First-principles data

With r2SCAN (on a learned potential's structures, which DFT didn't relax again where its forces were small, with any size correction from that potential's own relaxations), we obtain for sodalite-type Ca₄Al₆O₁₃ (ion: O, by: vacancy, directions: 3) (remark: here with no correction for the supercell's size) a migration barrier E_m for 3D O diffusion by the vacancy mechanism of 2.24 eV.
Calculations on BaZn₃S₄ [P3₁21, no. 152] with r2SCAN+rVV10 yield a density of 4.29 g/cm^3, an E_compound − E_competing phases of 42 meV per atom and a cohesive energy of 3.76 eV atom⁻¹.
With hybrid DFT (HSE06), we obtain for LaIn₃(BO₃)₄ [R3̄, no. 148] a formation enthalpy of -2.40 eV atom⁻¹.
Experimentally, Sr2CaMoO6 (P21/c) has an optical gap of 2.7 eV (at room temperature, from the onset of optical absorption). Calculations on monoclinic double perovskite Sr₂CaMoO₆ with DD-r2SCANH with spin-orbit coupling yield a theoretical band-gap energy of 4.64 eV.
With DFT (r2SCAN), we obtain for NdHoB₂N₄ [R32, no. 155] (remark: 4f moments left out) a total magnetic moment per atom of 0.00 μB/atom.
With r2SCAN+rVV10, we obtain for the (010) surface of ordered Cs₀.₅Na₀.₅BaHgSeSF [C2/m, no. 12] an ionization potential (IP) of 2.72 eV.
With r2SCAN+rVV10, we obtain for Rb₂PtSe₂ [Immm, no. 71] a density of 6.06 g/cm^3, an E_compound − E_competing phases of -93 meV per atom and a cohesive energy of 3.69 eV atom⁻¹.
With DFT (r2SCAN), we obtain for ThPaN₂ [P4/mmm, no. 123] a compression modulus of 206 GPa.
With r2SCAN+rVV10, we obtain for Ca₂As [I4/mmm, no. 139] a compression modulus of 42 GPa.
Calculations on TiTa₅C₄ [C2/m, no. 12] with DFT (r2SCAN) yield a theoretical band-gap energy of 0.00 eV.
With DFT (r2SCAN), we obtain for the (221) surface of Sr₈Sn₇AsO₂₄ [P1, no. 1] an E_surf of 1.32 J m-2.
With r2SCAN+rVV10, we obtain for LiAg2VS4 [I-4] a compression modulus of 51 GPa.
With r2SCAN+rVV10, we obtain for Cs3K3Ba4Ta2O12 [C2/m] a compression modulus of 67 GPa.
With r2SCANh, we obtain for Ga12Sn5SiO30 [Amm2] a formation enthalpy of -2.00 eV atom⁻¹.
With DFT (r2SCAN), we obtain for the (111) surface of Sr₂P₇I [P2₁3, no. 198] an E_surf of 0.36 J m-2.
Calculations on La₂LuMgSi₂O₉F [P1, no. 1] with DFT (r2SCAN) yield a density of 5.47 g/cm^3, an E_compound − E_competing phases of 46 meV per atom and a cohesive energy of 6.62 eV atom⁻¹.